Benchmark for zircon-type LuPO4

Density: calculated: r²SCAN 6.52 g/cm³; r²SCAN+rVV10 6.58 g/cm³; r²SCAN+D4 6.57 g/cm³; HSEsol 6.63 g/cm³; GGA-PBE 6.31 g/cm³; GGA-PBEsol 6.524 g/cm³; PBE0 6.47 g/cm³; HSE 6.46 g/cm³; r²SCAN+D3 6.57 g/cm³ | lab: 6.5 g/cm³ (single crystal, Ce-activated)
Young's modulus: calculated: r²SCAN0 203 GPa; HSEsol 199 GPa; PBE0 189 GPa; SCAN 202 GPa; r²SCAN+rVV10 200 GPa; BEEF-vdW 170 GPa; GGA-PBE 174 GPa; HSE 188 GPa; r²SCAN 197 GPa; GGA-PBEsol 187.7 GPa; vdW-DF3-opt2 188 GPa; rVV10 183 GPa; AM05 182 GPa; DFT-LDA 204 GPa | lab: 192.1 GPa (Hill average of elastic constants measured by Brillouin scattering)
Band gap: calculated: vdW-DF2 5.54 eV; r²SCAN 6.85 eV; HSE 8.03 eV; GW (G₀W₀@r²SCAN) 9.22 eV; WC 5.90 eV; GGA-PBE 5.83 eV; vdW-DF3-opt2 5.93 eV; mBJ 8.39 eV; DFT-LDA 6.13 eV; r²SCAN+D4 6.93 eV; PBE0 8.74 eV; PBE0+D3(BJ)-ATM 8.46 eV; GGA-PBEsol 5.93 eV; revPBE+D3 6.10 eV | lab: 8.27 eV (approximate value)
Mean speed of sound: calculated: r²SCAN 3.8 km/s | lab: 3.748 km/s (single crystal, Hill average of earlier measured single-crystal elastic constants)
Lattice constant c: calculated: HSE 5.952 Å; BLYP 6.05 Å; HSE06+D3 5.931 Å; r²SCANh 5.945 Å; r²SCAN 5.955 Å; vdW-DF-cx 5.964 Å; RPBE 6.029 Å; LAK 5.989 Å; GGA-PBEsol 5.952 Å; GGA-PBE 5.997 Å; DFT-LDA 5.893 Å; revPBE 6.02 Å; r²SCAN+D4 5.946 Å; PBE0 5.953 Å | lab: 5.954 Å (diffraction); 5.955 Å (zircon); 5.947 Å (xenotime)
C13: calculated: GGA-PBE 97.2 GPa; MS2 114 GPa; r²SCAN 106.8 GPa; LAK 110 GPa; GGA-PBEsol 104.2 GPa; vdW-DF2 92.2 GPa; vdW-DF3-opt2 103 GPa; revPBE+D3 99.5 GPa; HSE 103 GPa; HSE06+D3 107 GPa; DFT-LDA 115 GPa; BLYP 93.4 GPa; HSEsol 109 GPa; PBE0 103 GPa | lab: 115 GPa (Brillouin scattering)